crystal & symmetry & system & theory & result & measured \\
\hline
Ba16Ga6O & C2 & (100) surface & r²SCAN & E$_{surf}$ 0.3 J m-2 & - \\
ZnTiN2 & Pna21 & - & HSE & theoretical minimum direct band gap 3.97 eV & - \\
HfTi$_{2}$Nb$_{2}$C$_{4}$As & P6$_{3}$/mmc, #194 & - & r²SCAN & E$_{form}$ -0.9 eV atom⁻¹ & - \\
CuCr$_{2}$O$_{4}$ (copper chromite) & I4$_{1}$/amd, #141 & - & r2SCAN+U & highest magnetic moment on any atom 2.40 μB; magnetic polarization J 0.82 T; energy gain of the FM state over the most stable alternative spin configuration 4 meV per magnetic atom & ordered moment = 2.61 μB (for Cr, the total of its ferrimagnetic and antiferromagnetic components, at 2 K, by neutron diffraction, on a powder), saturation moment per atom = 0.071 μB (tetragonally distorted normal spinel) \\
Sc$_{2}$Zr$_{5}$N$_{8}$ & R$\bar{3}$m, #166 & - & r²SCAN & volume 12 A^3/atom & - \\
K$_{2}$BiNbO$_{6}$ & P23, #195 & - & r²SCAN & E$_{form}$ -2.0 eV atom⁻¹ & - \\
Ba3Sr6Mg6Cu6As4P8 & C2/m & - & HSE & E$_{form}$ -1.0 eV atom⁻¹ & - \\
hexagonal Sb$_{2}$Te & P$\bar{3}$m1, #164 & - & r2SCAN+D4 & crystallographic density D$_{x}$ 6.59 g/cc; electronic DOS g(E$_{F}$) 0.113 per eV per atom & - \\
Cs2Sc6S9 & P-62m & no spin & r2SCAN+rVV10 & crystallographic density D$_{x}$ 3.37 g/cc; cohesion energy 5.31 eV atom⁻¹; electronic DOS g(E$_{F}$) 0.287 per eV per atom & - \\
TbNi4B & P6/mmm & - & r²SCAN & crystallographic density D$_{x}$ 9.22 g/cc; energy above the convex hull of competing phases -23 meV per atom; electronic DOS g(E$_{F}$) 0.37 per eV per atom & - \\
ordered GeTe$_{0.5}$Se$_{0.5}$ & P2$_{1}$/m, #11 & - & optB86b-vdW & magnetic moment per atom 0.0 μ_B/atom & - \\
MnNb$_{3}$O$_{6}$ & P6$_{3}$22, #182 & - & r²SCAN & K$_{0}$ 132 GPa & - \\
Gd$_{2}$GeO$_{5}$ & P2$_{1}$/c, #14 & - & r²SCAN & E$_{form}$ -3.1 eV atom⁻¹ & - \\
Lu3Sb5O12 & I-43m & - & r²SCAN & magnetic moment per atom 0.0 μ_B/atom & - \\
TbCrSi & P4/nmm & - & r²SCAN & K$_{0}$ 87 GPa & - \\
ZnFe$_{7}$O$_{12}$ & P$\bar{1}$, #2 & - & r2SCAN+U & magnetic moment per atom 0.2 μ_B/atom & - \\